Calculated properties

With PBEsol, we obtain for Ca₂SnPtO₆ in C2/m an average volume per atom of 11.8 A^3/atom.

Calculations on Ti₃SnO₈ in P4̄3m with PET-OMat-S (machine-learned potential) yield an average volume per atom of 10.1 A^3/atom.

With HISS, we obtain for SnSi in Cm an average volume per atom of 26.4 A^3/atom.

Calculations on In2Al5P3As4 in R3m with LDA yield an average volume per atom of 22.8 A^3/atom.

With r2SCAN, we obtain for MgScZr2C in P4/mmm an average volume per atom of 19.4 A^3/atom.

With vdW-DF2, we obtain for MoV in Pm3̄m an average volume per atom of 15.3 A^3/atom.

With r²SCAN+rVV10, we obtain for LaIrGe in P4/nmm an average volume per atom of 21.7 A^3/atom.

With r2SCAN, we obtain for CdZr in P4/nmm an average volume per atom of 21.8 A^3/atom.

Calculations on Rb₂AuH₅ in I4mm with HSE06 yield an average volume per atom of 20.2 A^3/atom.

Calculations on SrPd in R-3m with PET-MAD-S 1.6 (machine-learned potential) yield an average volume per atom of 33.9 A^3/atom.

With r2SCAN, we obtain for MgRhCu₂ in I4/mmm an average volume per atom of 13.4 A^3/atom.

With HISS, we obtain for In2GeO in I-42d an average volume per atom of 21.2 A^3/atom.

With vdW-DF3-opt2, we obtain for ZrCuIn in P63mc an average volume per atom of 18.7 A^3/atom.

With PBEsol, we obtain for chalcopyrite magnesium silicon diphosphide an average volume per atom of 20.7 A^3/atom. Measurements on it find a volume of 20.65 Å³/atom (diffraction).

With r2SCAN, we obtain for rhombohedral diindium trioxide an average volume per atom of 12.8 A^3/atom. As measured, it has a volume of 12.61 Å³/atom (diffraction).

Calculations on ordered Sc₀.₅In₀.₅N in Pmmn with r2SCAN yield an average volume per atom of 12.0 A^3/atom.

Calculations on GaAl3As2BiSb in Cm with PBEsol yield an average volume per atom of 26.4 A^3/atom.

With PBEsol, we obtain for Sc2In2S in R-3m (-1.5% uniaxial strain along [11-20]) an average volume per atom of 21.7 A^3/atom.

With LDA, we obtain for BeCdGe₂As₄ in I4̄ an average volume per atom of 21.6 A^3/atom.

Calculations on HfNb₂CN₂ in Immm with GAM yield an average volume per atom of 11.3 A^3/atom.

With r2SCAN, we obtain for CaPtGa₂Sn in Fmm2 an average volume per atom of 21.3 A^3/atom.

Calculations on Na₂HfWO₆ in R3̄ with r2SCAN yield an average volume per atom of 12.0 A^3/atom.

Calculations on wolframite-type scandium orthotantalate with vdW-DF-cx yield an average volume per atom of 11.6 A^3/atom.

With LDA, we obtain for BaS₃ (barium trisulfide) in Aea2 ([010] axis strained uniaxially by +2.4%) an average volume per atom of 26.0 A^3/atom. In the lab, unstrained BaS3 (P21212) shows a volume of 24.16 Å³/atom (diffraction).